DFT results

Co2C (Pnnm, orthorhombic), -2.4% [100] uniaxial strain
functional: r²SCAN
volume per atom: 9 Å³ per atom
experiment: unstrained Co2C (Pnnm): volume = 9.38 Å³/atom (diffraction)

Ir2HfSc2 (P-3m1, trigonal), +0.75% [11-20] uniaxial strain
functional: vdW-DF3-opt2
volume per atom: 20 Å³ per atom